Computed values

Calculations on Rb₃CsAs₄O₈ (Pm, No. 6) with r²SCAN (remark: doubtful) yield a mean electron effective mass of 2.81 m_e.
Calculations on a nanosheet of Mg₄H₂O₅ (P3̄m1, No. 164) (1L nanosheet) with r2SCAN+rVV10 yield a mean electron effective mass of 0.87 m_e.
Calculations on ordered ZnTe₀.₇₅Se₀.₂₅ (P4̄3m, No. 215) with PBEsol+D3(BJ) yield a mean electron effective mass of 0.09 m_e.
Calculations on SnCs₂Br₃I₃ (Fmm2, No. 42) with LDA yield a mean electron effective mass of 0.31 m_e.
Calculations on SnSi₂N₄ (P2₁/m, No. 11) with r²SCAN yield a mean electron effective mass of 0.41 m_e.
With GGA-PBEsol, we obtain for AlInS₃ (R3c, No. 161) a mean electron effective mass of 0.14 m_e.
With LDA, we obtain for CdZnSiO4 (I212121) a mean electron effective mass of 0.32 m_e.
Calculations on Ga₉In₃Te₂SeS₉ (P31m, No. 157) with PBE+D3(BJ) yield a mean electron effective mass of 0.16 m_e.
Calculations on SnTiSr₂O₆ (Fm3̄m, No. 225) with RPBE (remark: doubtful) yield a mean electron effective mass of 2.75 m_e.
Calculations on AlCl₃ (C2/m, No. 12) with PBE+D3(BJ) yield a mean electron effective mass of 1.10 m_e.
With GGA-PBEsol, we obtain for BiLaBaCl₈ (C2, No. 5) (remark: doubtful) a mean electron effective mass of 1.05 m_e.
Calculations on Y4MgZnS8 (F-43m) with GGA-PBEsol yield a mean electron effective mass of 0.30 m_e.
Calculations on Zn₂Hg₂CdMg₃Te₈ (C2, No. 5) with PBEsol+D3(BJ) yield a mean electron effective mass of 0.10 m_e.
With GFN1-xTB (tight binding), we obtain for B₂PN (Cm, No. 8) a mean electron effective mass of 0.64 m_e.
Calculations on ordered Ga₀.₄Al₀.₆As (R3m, No. 160) with GGA-PBEsol yield a mean electron effective mass of 0.06 m_e.
Calculations on cubic perovskite CdCsBr₃ with rSCAN yield a mean electron effective mass of 0.17 m_e.
With GGA-PBE, we obtain for ordered AlAs₀.₂₅P₀.₇₅ (P4̄3m, No. 215) a mean electron effective mass of 0.30 m_e.
Calculations on SnTi₂O₆ (C222, No. 21) with GGA-PBE yield a mean electron effective mass of 1.57 m_e.
Calculations on GaIn₂AlP₄ (P4̄2m, No. 111) with GGA-PBEsol yield a mean electron effective mass of 0.19 m_e.
With LDA, we obtain for W₂GaCuO₈ (C2/c, No. 15) a mean electron effective mass of 1.73 m_e.
Calculations on a nanosheet of BN (P6̄m2, No. 187) (1L nanosheet) with LDA (remark: doubtful) yield a mean electron effective mass of 0.92 m_e.
With rev-vdW-DF2, we obtain for a nanosheet of ordered W₀.₅Mo₀.₅Te₂ (Pmma, No. 51) (1L nanosheet) a mean electron effective mass of 0.45 m_e.
Calculations on a nanosheet of tellurobismuthite (Bi₂Te₃) (1L nanosheet) with r2SCAN+D4 yield a mean electron effective mass of 0.11 m_e.
Calculations on Ge3N4 (I-43d) with GGA-PBEsol yield a mean electron effective mass of 0.21 m_e.
Calculations on AlGaO₃ (R32, No. 155) with RPBE yield a mean electron effective mass of 0.29 m_e.
Calculations on GaAlSc₂N₄ (Cm, No. 8) with GGA-PBE yield a mean electron effective mass of 0.41 m_e.
Calculations on SnTiSrBaO₆ (Pmmm, No. 47) with r²SCAN (remark: doubtful) yield a mean electron effective mass of 3.46 m_e.
Calculations on Cs2NaAgF6 (I4/mmm) with GGA-PBE yield a mean electron effective mass of 3.36 m_e.
Calculations on CdZn4S4Se (R3m) with GGA-PBE yield a mean electron effective mass of 0.13 m_e.
Calculations on Rh₄ZnMgO₈ (F4̄3m, No. 216) with revPBE yield a mean electron effective mass of 0.58 m_e.
With PBE+D3(BJ), we obtain for 3R-MoSe2 (R3m) a mean electron effective mass of 0.56 m_e. Experimentally, MoSe2 (1H monolayer, P63/mmc) has an electron mass of 0.8 m_e (monolayer, temperature dependence of Shubnikov-de Haas oscillation amplitude).
Calculations on GaInSSe (P3m1, No. 156) with LDA yield a mean electron effective mass of 0.11 m_e.